Computed values

Formula; Space group; Case; experiment; Functional; Remark; Result
YPt2Ge2; I4/mmm; -; -; r2SCAN-L; doubtful: it includes the strain energy of another functional's geometry; E_form -0.76 eV/atom
MgCd2Sc6Al3; C2/m; -; -; r2SCAN+SOC; -; calculated VBM–CBM gap 0.00 eV
PbSn4S5; R-3m; +1.2% uniaxial strain along [0001]; -; PET-OMat-S (machine-learned potential); -; volume per atom 25.5 Å3/atom
BAl4As4Sb; I-4m2; -; -; PET-OMat-S (machine-learned potential); without LO-TO splitting; highest-frequency Γ mode without LO–TO splitting 540 1/cm
Ni2CoAl3; P4/mmm; -; -; SCAN+rVV10; -; volume per atom 11.4 Å3/atom
Hf3V2C3N2; I4/mmm; -; -; HSE06 hybrid DFT; -; density of states within about 0.2 eV of the Fermi energy 0.343 states/eV per atom
TaSi2 (tantalum disilicide); C2/m; -; -; DFT-LDA; -; density of states within about 0.2 eV of the Fermi energy 0.571 states/eV per atom
Ti2Co3Ni2Al3; P4mm; [100] axis strained uniaxially by +1.5%; -; CHGNet 0.3.0 (machine-learned potential); -; volume per atom 12.4 Å3/atom
TiVCSi; P-3m1; [0001] axis strained uniaxially by -0.8%; -; r2SCAN+rVV10; -; volume per atom 11.9 Å3/atom
Ti3Sn; Pm-3m; -2.4% biaxial strain in the (110) plane; unstrained Ti3Sn (P63/mmc): density 6 g/cm³; r2SCAN meta-GGA; -; "ρ_calc 6.273 g/cm^3; ⟨dNN⟩ 2.867 Å; minimum first-shell distance around Sn 2.867 Å; largest Sn–ligand distance in the first coordination shell 2.987 Å; perpendicular strain ε⊥ along the (110) normal 1.670 %"
L21 Co2MnGa; -; -; saturation moment per atom 1.012 μB (L21 full Heusler (Cu2MnAl type), magnetometry); r2SCAN meta-GGA; -; magnetic moment 1.08 Bohr magnetons per atom
ZnSiP2; Pna21; -; -; MACE-MPA-0 (machine-learned potential); -; volume per atom 19.7 Å3/atom
Ta2Ni3PdAu2; Ibam; ordered Ibam structure with 50% unlike-atom pairs; -; HISS; -; density of states within about 0.4 eV of the Fermi energy 0.495 states/eV per atom
Sr2MgO2I2; C2/m; ε_biax = +2% in the (001) plane; -; DD-r2SCANH; -; calculated smallest direct gap 5.619 eV
Cs3SO4H; P-43m; [111] axis strained uniaxially by +2%; -; HSE06 hybrid DFT; -; me* 0.54 m_0
BaSn2O5; C2/m; -; -; r2SCAN meta-GGA; -; average Sn-site bond length (first coordination sphere) 2.098 Å
Mg2NiGaO6; R3; same cell size and shape as Mg2PtGaO6; -; r2SCAN meta-GGA; -; magnetic moment 0.10 Bohr magnetons per atom
CS2 (carbon disulfide); P42/mnm; -; -; GLLB-SC; -; calculated VBM–CBM gap 4.45 eV
C2H6I5SeTa; Cmc21; -; -; r2SCAN+D3(BJ); -; "ρ_calc 4.128 g/cm^3; ⟨dNN⟩ 1.789 Å; unit-cell edge length a 9.171 Å; lattice parameter b 12.95 Å; c 12.53 Å; average I-site bond length (first coordination sphere) 2.706 Å"
Na3AuTe2; I4132; -; -; GGA-PBEsol; -; me* 0.25 m_0
Ti2Rh; I4/mmm; -; Ti2Rh (phase not stated): band gap 0 eV (a metal, no gap); vdW-DF-cx; -; calculated VBM–CBM gap 0.00 eV
Co3GaC; Pm-3m; -; -; GGA-PBEsol; -; E_form -0.18 eV/atom
Sc5Sb4S; I4/m; -; -; GGA-PBEsol; -; "density of states within about 0.2 eV of the Fermi energy 0.294 states/eV per atom; shear modulus (VRH average) 42.67 GPa; Hill-averaged Young's modulus 107.9 GPa; elastic stiffness coefficient c11 164.4 GPa; elastic stiffness coefficient c12 45.43 GPa; elastic stiffness coefficient c13 22.45 GPa"
NiCu2Sn4; R-3m; -4.5% (0001) biaxial strain, out-of-plane dimension fixed; -; r2SCAN meta-GGA; -; "density of states within about 0.2 eV of the Fermi energy 0.343 states/eV per atom; strain energy 61.09 meV per atom; mean biaxial stress (tension positive) -12.30 GPa"
K4Ag3AuZr2S8; C2; +1.6% uniaxial strain along [001]; -; GGA-PBEsol; -; me* 0.36 m_0
CsNaO8BrCl; R3m; -; -; r2SCAN meta-GGA; -; optical transition energy (median) 11.62 eV
In4P2BiSb; Pmm2; -; -; GGA-PBEsol; without LO-TO splitting; highest-frequency Γ mode without LO–TO splitting 286 1/cm
La2Pt3Cd3; Amm2; -; -; r2SCAN meta-GGA; -; density of states within about 0.2 eV of the Fermi energy 0.552 states/eV per atom
Zr3TaC4; Pm-3m; -; -; r2SCAN meta-GGA; -; "density of states within about 0.2 eV of the Fermi energy 0.177 states/eV per atom; shear modulus (VRH average) 192.9 GPa; Hill-averaged Young's modulus 463.0 GPa; elastic stiffness coefficient c11 528.4 GPa; elastic stiffness coefficient c12 121.4 GPa; elastic stiffness coefficient c44 186.2 GPa"
InTe2; P-3m1; ε_biax = +1% in the (10-10) plane; -; r2SCAN meta-GGA; -; volume per atom 31.0 Å3/atom
Ni6In2SnSb; P-6m2; -; -; PET-OMat-S (machine-learned potential); -; bulk modulus B 122 GPa
Pd4Si; P4/nmm; sheared by +3.6% between the [100] and [001] axes; -; r2SCAN meta-GGA; -; "density of states within about 0.2 eV of the Fermi energy 0.365 states/eV per atom; strain energy 3.174 meV per atom; shearing stress (τ) 1.830 GPa"